DFT results

PBE+U predicts that Li$_{3}$Fe$_{4}$SbO$_{8}$ (No. 12) has a net moment of 0.00 μB/atom.
WC gives MnNiP (P-62m) a net moment of 0.77 μB/atom.
SCAN predicts that FeCoB2 (Pmc21) (-1.2% biaxial strain in the (001) plane) has a net moment of 0.29 μB/atom.
DFT-PBEsol gives a 2D sheet of FeCuO$_{4}$ a net moment of 0.43 μB/atom.
DFT-PBE predicts that cubic perovskite BaRuO$_{3}$ (at 4 gigapascals) (remark: doubtful) has a net moment of 0.24 μB/atom. In the lab, BaRuO3 (3C cubic perovskite, Pm-3m) at ambient pressure shows a saturation moment per atom of 0.16 μB.
HSEsol predicts that CaFe$_{2}$S$_{4}$ (No. 141) (at 3 gigapascals) has a net moment of 0.00 μB/atom.
PBE+U gives GdSeO$_{3}$Cl (No. 62) a net moment of 1.17 μB/atom.
DFT-PBE predicts that Fe2Co4PbSi (R-3m) (-1% biaxial strain in the (0001) plane) has a net moment of 1.16 μB/atom.